## (001)-oriented tetragonal MgZnO2 surface [No. 141], 4.3 Å thick
HSEsol results
calculated energy gap: 2.8 eV
expt.: Mg0.5Zn0.5O (alloy): band gap 4.5 eV (film)

## Y4Ga2O [I4/mmm], (100) surface, 4.5 Å film
r2SCAN results
remark: doubtful: the cells may differ in a second way, such as a distortion that only some of them made, so their differences needn't come from the stated change
slab thickness between the outermost nuclei: 3.007 Å

## L12 Pt3Ag, yttrium substitutional on silver, 25% Y-doped
MN15-L results
DOS within ~0.4 eV of E_F: 0.790 states/eV per atom

## tetragonal RhAg8 [No. 139]
PBEsol results
DOS within ~0.2 eV of E_F: 0.393 states/eV per atom
VRH shear modulus G: 37.37 GPa
Hill Young's modulus E_H: 102.4 GPa
stiffness matrix element C11: 202.2 GPa
stiffness matrix element C12: 77.51 GPa
stiffness matrix element C13: 116.0 GPa

## WCo2Ni [P4/mmm], neutral Co-on-W antisite, 32-atom cell
PBEsol results
DOS within ~0.4 eV of E_F: 0.891 states/eV per atom
spin polarisation near the Fermi level: -24.65 %
M_tot per cell: 6.166 Bohr magnetons
highest spin magnetic moment among all atomic sites: 2.011 Bohr magnetons

## trigonal Ir7Rh2 [No. 162]
PET-MAD-S 1.6 (machine-learned potential) results
bulk modulus B: 277 GPa

## GdFe2B2 [I4/mmm], (101) surface, 13.4 Å film
PBEsol+DMFT results
maximum PM-phase persistent d-shell moment: 1.106 Bohr magnetons
largest unscreened (instantaneous) d-shell local moment: 1.957 Bohr magnetons
quasiparticle mass renormalisation: 2.090

## monoclinic Zr2CoGe [No. 11]
r2SCAN results
formation energy from the elements: -0.6 eV per atom

## orthorhombic Pd13In3 [No. 38], zinc substitutional on indium (next to 1 In and 11 Pd), site fraction 1/6
r2SCAN results
DOS within ~0.4 eV of E_F: 0.784 states/eV per atom

## monoclinic Na2YScSe4 [No. 10]
PBEsol results
static ε_r: 16

## tetragonal Rh4Pt5 [No. 139]
PBEsol results
bulk modulus B: 292 GPa

## trigonal YbRh6P4 [No. 143], selenium substitutional on phosphorus (9-fold site), site fraction 1/12
r²SCAN+SOC results
remark: doubtful: it includes the strain energy of another functional's geometry
substitution energy: 2.1 eV

## L21 NbCo2Ga
MACE-MPA-0 (machine-learned potential) results
atomic volume: 13 Å3/atom
expt.: volume 13.17 Å³/atom (diffraction)

## MgO [P63mc], (10-10) surface, 11.3 Å film
BLYP results
specific surface energy: 1.3 J/m^2
expt.: MgO (Fm-3m): surface energy 1.2 J/m² (single crystal, solid-vapour)

## orthorhombic GeSi6C [No. 38], neutral silicon vacancy (next to 1 C), 64-atom supercell
r²SCAN+rVV10 results
DOS within ~0.4 eV of E_F: 0.126 states/eV per atom

## rhombohedral HfV3C4 [No. 166]
MACE-MPA-0 (machine-learned potential) results
atomic volume: 10 Å3/atom